r²SCAN run on Cs2Ca2HfNb2O10 in P21/c finished: cell volume per atom = 15.1 A^3/atom
r²SCAN run on Ti8Co17Al7 in Fm-3m finished: cell volume per atom = 12.3 A^3/atom
r²SCAN run on BaZnSi in P6_3/mmc finished: cell volume per atom = 26.9 A^3/atom; vs observed: volume 26.90 Å³/atom (diffraction)
r²SCAN run on TlSr2MoReTcO12 in C2/c finished: cell volume per atom = 15.6 A^3/atom
r2SCAN+rVV10 run on Tl2Cd5Te8 in I-4m2 finished: cell volume per atom = 35.3 A^3/atom
r²SCAN run on MgHf16Ni31Al16 in I-43m finished: cell volume per atom = 13.9 A^3/atom
r²SCAN run on Ba23GeSb8(BO3)8 in P3m1 finished: cell volume per atom = 24.8 A^3/atom
r²SCAN run on SnGe2 in Imma finished: cell volume per atom = 26.8 A^3/atom